First-principles data

Q: What does r2SCAN+rVV10 give for LaZnInSe₃ (space group Cmcm)?
A: The ⟨q_Bader⟩(La) is 1.83 e, the ⟨q_Bader⟩(Zn) is 0.69 e, the ⟨q_Bader⟩(In) is 0.67 e and the ⟨q_Bader⟩(Se) is -1.06 e.

Task: estimate the r2SCAN+rVV10 result for C18H12 (space group C2/c).
Answer: formation energy per atom 0.01 eV per atom
When it is measured, the formation enthalpy is 145 kJ/mol, or 0.0502 eV/atom (298.15 K, combustion calorimetry).

Q: What does r²SCAN give for Rb₂Si₂O₅ (space group C2/c)?
A: The conduction-band effective mass along a is 0.46 m_e, the electron effective mass along the b axis is 0.47 m_e and the electron m* (∥ c) is 0.52 m_e.

Q: What does r²SCAN give for CsSi₂P₃ (space group C2/c)?
A: The average QTAIM atomic volume of Cs is 35.8 Å^3, the average QTAIM atomic volume of Si is 9.1 Å^3 and the average QTAIM atomic volume of P is 31.2 Å^3.

Q: What does r²SCAN give for Na₄CuPt₃O₈ (space group C2/m)?
A: The electron DOS effective mass is 17 m_e, the effective density of states in the conduction band at room temperature is 1.8e+21 cm⁻³, the energy separation to the next conduction band of the same spin is 0.87 eV, the mh* is 4.3 m_e, the hole density-of-states effective mass is 5.1 m_e and the Nv at room temperature is 2.9e+20 cm⁻³.

Task: estimate the r2SCAN+rVV10 result for C₂₂H₁₈ (space group P-1).
Answer: shortest C–H distance 1.08 Å and shortest C–C bond length 1.39 Å

Q: What does r2SCAN + SOC give for KLuTe₂ (space group R-3m)?
A: The valence-band spin splitting Δv is 0.00 meV, the VB spin-splitting coefficient α is 0.00 eV Å, the CB spin splitting is 0.00 meV and the SOC-induced spin-splitting parameter α (conduction band) is 0.00 eV Å.

Q: What does r²SCAN give for CeBiOSe₂ (space group P4/nmm)?
A: The DOS(EF) is 0.71 per eV per atom.

Q: What does r2SCAN+rVV10 shifted to the HSE06 gap give for CeHCl₅ (space group C2/c)?
A: The refractive index at 589 nm nearly parallel to a* is 1.86, the refractive index for 589 nm light polarised parallel to the b-axis is 2.01 and the n(589 nm) at 3° from c is 2.13.

Task: estimate the r2SCAN+U result for NaMo3O8 (space group C2/m).
Answer: atomic volume 15.3 Å^3/atom

Q: What does HSE give for CaRh2O4 (space group Fd-3m)?
A: The computed min. direct gap is 3.31 eV and the computed Eg^SOC is 3.11 eV.

Q: What does r²SCAN give for Y₅PdIn₄ (space group P4/mmm)?
A: The incompressibility is 67 GPa.

Q: What does r2SCAN+U+rVV10 give for ordered Cs₁.₅K₀.₅CoBr₄ (space group P-3m1)?
A: The atomic volume is 37.8 Å^3/atom.

Q: What does r²SCAN give for Yb3Ga8 (space group Immm)?
A: The DOS(EF) is 0.58 per eV per atom.

Q: What does r2SCAN+U give for SrNiO₃ (space group P6₃mc)?
A: The absolute value of the nuclear quadrupole coupling constant of nickel is 6.36 MHz, the highest Ni NQR frequency is 3.18 MHz, the electric field gradient Vzz at O is -12.9 ×10²¹ V/m², the ηQ(O) is 0.10, the absolute value of the nuclear quadrupole coupling constant of oxygen is 7.99 MHz and the highest O NQR frequency is 2.39 MHz.

Q: What does r²SCAN give for PrCr2Al20 (space group Fd-3m)?
A: The average QTAIM atomic volume of Pr is 20.2 Å^3, the average QTAIM atomic volume of Cr is 18.6 Å^3 and the average QTAIM atomic volume of Al is 15.9 Å^3.

Task: estimate the r²SCAN result for Cr₄GeC₂S (space group P-6m2).
Answer: DOS(EF) 0.32 per eV per atom

Q: What does r²SCAN give for Y₃Ge₃Si₂ (space group P-62m)?
A: The Si 3p orbital occupancy per atom is 2.8 and the Si 3p-band center vs. EF (occupied states) is -4.06 eV.

Q: What does r²SCAN give for Sc₅Co₄Cu (space group P4/mmm)?
A: The shortest Sc–Co distance is 2.68 Å and the shortest Sc–Cu distance is 2.81 Å.

Task: estimate the r2SCAN shifted to the HSE06 gap result for K₂Mo₃O₁₀ (space group C2/c).
Answer: refractive index n at 20° from [100] (λ = 589 nm) 1.96, refractive index for 589 nm light polarised parallel to the b-axis 1.98 and n(589 nm) at 28° from c 2.02

Task: estimate the r²SCAN result for Hf4PSe5 (space group C2/m).
Answer: unscreened Drude plasma frequency ħω_p 2.78 eV, lowest bare plasma energy over all polarisations 1.53 eV, lowest plasmon energy 1.12 eV, width of the transparency window above the plasmon 0.00 eV, solar absorptance at zero transmittance 57 % and visible light transmission (VLT) through a 10 nm film 30 %

Q: What does r²SCAN give for Sc4S3 (space group Cmmm)?
A: The 44 component of the elastic stiffness tensor in Voigt notation is 44.7 GPa, the 55 component of the elastic stiffness tensor in Voigt notation is 79.0 GPa and the 66 component of the elastic stiffness tensor in Voigt notation is 41.8 GPa.

Task: estimate the r²SCAN result for Mg2Pd3Cu2 (space group C2/m).
Answer: average QTAIM atomic volume of Mg 5.4 Å^3, average QTAIM atomic volume of Pd 20.9 Å^3 and average QTAIM atomic volume of Cu 13.7 Å^3

Q: What does r²SCAN give for Ca₂Ir₃AuGe₄ (space group P-4m2)?
A: The atomic volume is 18.5 Å^3/atom.

Task: estimate the r²SCAN result for Sc₂VCo₃ (space group R-3m).
Answer: average QTAIM atomic volume of Sc 10.6 Å^3, average QTAIM atomic volume of V 12.3 Å^3 and average QTAIM atomic volume of Co 16.4 Å^3

Task: estimate the r2SCAN+rVV10 result for C13H11Cl2NO2S (space group P-1).
Answer: ⟨q_Bader⟩(C) 0.02 e, ⟨q_Bader⟩(H) 0.11 e, ⟨q_Bader⟩(O) -1.38 e, ⟨q_Bader⟩(N) -1.39 e, ⟨q_Bader⟩(S) 3.12 e and ⟨q_Bader⟩(Cl) -0.23 e

Task: estimate the r2SCAN+rVV10 result for Y₂GeTe₄ (space group C2/m).
Answer: 11 component of the elastic stiffness tensor in Voigt notation 65.8 GPa, 12 component of the elastic stiffness tensor in Voigt notation 24.8 GPa, 13 component of the elastic stiffness tensor in Voigt notation 23.8 GPa, 22 component of the elastic stiffness tensor in Voigt notation 73.6 GPa, 23 component of the elastic stiffness tensor in Voigt notation 23.1 GPa and 33 component of the elastic stiffness tensor in Voigt notation 63.5 GPa

Q: What does r²SCAN give for NbVW₂ (space group F-43m)?
A: The interband ε2 at 3 eV is 20 and the interband ε2 at 5 eV is 21.

Q: What does r²SCAN give for KFeZrS₃ (space group Cmcm)?
A: The S 3p-band center vs. EF (occupied states) is -4.08 eV.

Task: estimate the r2SCAN + SOC result for C₈H₁₄AgNO₅S (space group P-1).
Answer: valence-band spin splitting Δv 0.00 meV, VB spin-splitting coefficient α 0.00 eV Å, CB spin splitting 0.00 meV and SOC-induced spin-splitting parameter α (conduction band) 0.00 eV Å

Task: estimate the r2SCAN+rVV10 result for Sc₄SnSbTe₂ (space group P2/m).
Answer: interband ε2 at 3 eV 10 and interband ε2 at 5 eV 7.6

Q: What does r²SCAN give for Mg₃Cu₄Al₂ (space group C2/m)?
A: The DOS(EF) is 0.25 per eV per atom.